Calculated properties

CsCl-type CoSi (Pm-3m) by PBEsol → length of lattice vector a 2.753 Å, mass density 6.926 g/cm3, mean NN distance 2.384 Å, min. internuclear distance 2.384 Å [experiment: CoSi (cubic, P213): density = 6.65 g/cm³]
CuNi3Sn2 (Immm, no. 71), (001) surface, 6.4 Å film by PBE → work function φ 4.39 eV
B33 ZrNi (Cmcm, no. 63), (001) surface, 10.2 Å film by r2SCAN → work function φ 3.89 eV
CoNi3Si8 (Pmmm, no. 47), Fe_Ni (site 2 of 2), 1 in 6 by PET-OMat-S (machine-learned potential) → substitutional energy -0.21 eV
In3Al2PAs4 (R3m, no. 160) by SevenNet-0 (machine-learned potential) → enthalpy of formation -0.32 eV atom⁻¹
alpha-GeTe (R3m, no. 160), Te_Ge^{0}, under -1.6% of biaxial strain in the (0001) plane, 32-atom cell, Te-rich by PBEsol → defect formation energy 0.77 eV
Ca2SnGe (Amm2, no. 38), (010) surface, 9.3 Å film by PBEsol → work function φ 3.49 eV
Ba2ZnMoO6 (Fm-3m, no. 225), N_O, 1 in 24 by PBEsol (remark: doubtful) → M_tot per cell 0.965 μ_B
TaWS4 (Cm), sheet, 2 layers by PBE+D3(BJ) → work function φ 5.82 eV
PbSn2C3 (P3m1, no. 156), In_Sn (site 2 of 2), 1 in 8 by WC → calculated highest occupied to lowest unoccupied eigenvalue gap 0.000 eV
YSc2InN4 (I4/mmm, no. 139), (100) surface, 4.6 Å film by RPBE → ionization energy 3.07 eV
NaLi3S2 (Fd-3m, no. 227), S_i^{0}, 24-atom cell by PBEsol → M_tot per cell 1.957 μ_B, maximum spin magnetic moment on a single atom 0.330 μ_B
HfNbS4 (P-3m1, no. 164), Li_i^{0}, 24-atom cell by PBE+D3(BJ) → density of states within about 0.4 eV of the Fermi energy 0.373 states/eV per atom
Sn3Si5 (P1, no. 1), V_Si^{0} (site 1 of 5), 32-atom cell by PBEsol → density of states within about 0.4 eV of the Fermi energy 0.195 states/eV per atom
Cr2Te3 (R-3, no. 148), (11-20) surface, 10.2 Å film by PBEsol → work function φ 4.94 eV
Zn2GeO4 (I-42d), neutral Li interstitial, 28-atom cell, from the pure elements by PBEsol → defect formation energy -0.05 eV
zinc-blende ZnS (F-43m, no. 216), (110) surface, 3.8 Å film by r2SCAN+rVV10 → ionization energy 6.33 eV [experiment: ionisation energy = 7.5 eV ((110) face, photoemission)]
W, slab cut parallel to the (110) plane, about 9 Å thick, with Mo for the outermost W by PBEsol → mean NN distance 2.652 Å, height difference Δz between the highest and lowest atoms 6.508 Å, shortest interatomic distance between a substituted site and the remainder of the film 2.652 Å
hexagonal GaP, (11-20) surface, 5.8 Å film by PBEsol → calculated bandgap energy 1.11 eV [experiment: GaP (P63mc): band gap = 2.19 eV (nanostructure, film, 10 K, photoluminescence excitation)]
Pd4Se (P-421c, no. 114), (001) surface, 5.6 Å film by PET-OMat-S (machine-learned potential) → E_surf 0.90 J/m2
PbS (P63mc, no. 186), (11-20) surface, 4.1 Å film by revPBE → ionization energy 4.62 eV [experiment: PbS (Fm-3m): ionisation energy = 5 eV (photoemission threshold)]
HfO2 (P42/nmc, no. 137) by PW91 → calculated bandgap energy 4.54 eV [experiment: HfO2 (phase not stated): band gap = 5.8 eV (approximate value)]
MgCdSSe (P3m1, no. 156), (11-20) surface, 4.2 Å film by PET-OMat-S (machine-learned potential) → E_surf 0.31 J/m2
Cu3Al2 (C2/m, no. 12), (001) surface, 12.7 Å film by PBE+D3(BJ) (remark: doubtful: it includes the strain energy of another functional's geometry) → E_surf 2.13 J/m2